r²SCAN run on Sc2Mg2Ag3 (space group R-3m, no. 166) finished: Mg NQCC (absolute value) = 4.60 MHz, highest Mg NQR frequency = 1.38 MHz
r²SCAN run on Y9Mg5Ni4 (space group P4/mmm, no. 123) finished: formation enthalpy = -0.23 eV per atom
r²SCAN run on W2PdPt3 (space group Pmm2, no. 25) finished: volume per atom = 15.1 A^3/atom
HSE06 run on C13H15ClN4O3 (space group P1) finished: theoretical band-gap energy = 4.57 eV
r²SCAN run on La2Pt2Zn3 (space group C2/m) finished: occupation n_5d per La atom = 2.5, normalized first moment of the occupied La 5d projected density of states about E_F = -2.58 eV, occupation n_4f per La atom = 0.2, normalized first moment of the occupied La 4f projected density of states about E_F = -2.12 eV, occupation n_5d per Pt atom = 9.1, normalized first moment of the occupied Pt 5d projected density of states about E_F = -3.57 eV
r2SCAN+rVV10 run on Ba2GaAsP (space group Pmmn, no. 59) finished: ε_2^inter(0.5 eV) = 1.1, ε_2^inter(0.75 eV) = 3.0, ε_2^inter(1 eV) = 2.7, ε_2^inter(1.25 eV) = 3.2, ε_2^inter(1.5 eV) = 3.3, ε_2^inter(2 eV) = 5.0
r²SCAN run on MnRhSb (space group F-43m) finished: Bader partial charge averaged over Mn sites = 0.86 e, Bader partial charge averaged over Rh sites = -1.00 e, Bader partial charge averaged over Sb sites = 0.14 e
r2SCAN + spin-orbit coupling run on KNbS4 (space group C2/c, no. 15) finished: spin-orbit-induced spin splitting in the valence band = 0.00 meV, spin-splitting parameter α of the valence band = 0.00 eV Å, CB spin splitting = 0.00 meV, spin-splitting coefficient α_CB = 0.00 eV Å
r²SCAN run on Ca6Co(CN2)2N3 (space group P21212, no. 18) finished: Bader partial charge averaged over Ca sites = 1.47 e, Bader partial charge averaged over Co sites = 0.10 e, Bader partial charge averaged over C sites = 1.60 e, Bader partial charge averaged over N sites = -1.73 e
r²SCAN run on Ca2Mg(BO3)2 (space group C2/m) finished: energy separation ΔE to the next valence band = 0.09 eV
r²SCAN run on CaLaY2S4 (space group P2/m, no. 10) finished: CIE L* = 70, CIELAB a* = 6, colour coordinate b* = 45, metric chroma C*_ab = 46
r²SCAN run on Na3NbO4 (space group P2/c) finished: volume per atom = 12.0 A^3/atom; vs experimental value: Na3NbO4 (C2/m): volume 12.16 Å³/atom (20 K, diffraction)